We ran DFT (PBE) on GdCu₂In [Fm3̄m] and found that its density is 8.82 g/cm³, its energy above competing phases is 32 meV/atom, its cohesive energy is 3.57 eV/atom and its states at Fermi level is 0.39 per eV per atom.
We ran DFT (r2SCAN) on LuAuGe [P63mc] and found that its volume is 20 Å³/atom. Experimentally, it has a volume of 19.68 Å³/atom (diffraction).
We ran r2SCAN+U on KBaNiO3 [P21/m] and found that its density is 4.36 g/cm³ and its energy above competing phases is 44 meV/atom.
When NaLiNb2O6 [P2/m] is calculated with DFT (PBE), the volume is 12 Å³/atom.
We ran DFT (PBE) on GdTa₃O₂N₄ [Amm2] and found that its formation energy is -1.5 eV/atom.
When Al₂VO₃(OH)₃ [Pmn2₁] is calculated with r2SCAN+U+rVV10, the density is 3.81 g/cm³ and the energy above competing phases is 31 meV/atom.
We ran DFT (r2SCAN) on CsAu₂F₇ [Cmce] and found that its calculated least direct gap is 1.98 eV.
We ran DFT (r2SCAN) on CaFe2As2 [I4/mmm] and found that its formation energy is -0.6 eV/atom.
We ran hybrid DFT (HSE06) on K₂NaGaAs₂ [Ibam] and found that its calculated band gap is 1.7 eV.
We ran r2SCAN+rVV10 on PbB₂O₃F₂ [Iba2] and found that its magnetic moment is 0.0 μB/atom.
When CuAu-ordered CGSe is calculated with hybrid DFT (HSE06), the volume is 22 Å³/atom. When CuGaSe2 (I-42d) is measured, the volume is 21.76 Å³/atom (293 K, diffraction).
We ran r2SCAN+U on Ba2MnNbO6 [I4/mmm] and found that its volume is 13 Å³/atom.
When YTa₄C₅ [I4/m] is calculated with DFT (r2SCAN), the formation energy is -0.6 eV/atom.
When Y(BH₄)Br₂ [Imm2] is calculated with G0W0 with the Bethe-Salpeter equation (from r2SCAN) (remark: estimated for the indirect exciton, with the direct one at 5.11 eV), the calculated optical gap by G0W0 and the Bethe-Salpeter equation is 4.89 eV.
We ran HSE06+D3 on CdAu₂HfO₄ [P2/m] and found that its formation energy is -1.5 eV/atom.
We ran DFT (r2SCAN) on RaPtI₆ [R3̄] and found that its electronic permittivity by r2SCAN is 8.26.
We ran DFT (r2SCAN) on Na2Hf3BS4 [R-3m] and found that its volume is 18 Å³/atom.
We ran DFT (r2SCAN) on Lu₂PtGe₆ [C2/m] (NM calculation) and found that its formation energy is -0.6 eV/atom.
We ran DFT (PBE) on MnO₃Cl [Cmc2₁] and found that its density is 1.94 g/cm³, its energy above competing phases is 14 meV/atom and its cohesive energy is 3.93 eV/atom.
When La₂Cu₂Al [P4/mbm] is calculated with DFT (r2SCAN), the volume is 23 Å³/atom.
When Fe₂NiSi₆ [Cmmm] is calculated with DFT (r2SCAN), the density is 4.96 g/cm³, the energy above competing phases is 99 meV/atom, the cohesive energy is 4.87 eV/atom and the states at Fermi level is 0.17 per eV per atom.
When lithium tetrahydrogallate [Cmcm] is calculated with DFT (r2SCAN), the density is 1.99 g/cm³, the energy above competing phases is 15 meV/atom and the cohesive energy is 2.44 eV/atom.
When AcRh₃InS₂ [R3̄m] is calculated with the learned potential PET-MAD, at its own relaxed structure and not DFT's, the volume, as a learned potential alone relaxes it is 20.58 Å³ per atom, the formation energy, as a learned potential alone relaxes it is -1.014 eV per atom and the energy above rivals, as a learned potential alone relaxes it is 112 meV per atom.
We ran DFT (r2SCAN) on PbSnS₃ [Cmce] and found that its calculated least direct gap is 2.19 eV. Experimentally, PbSnS3 (orthorhombic, Pnma) has a band gap of 1.05 eV.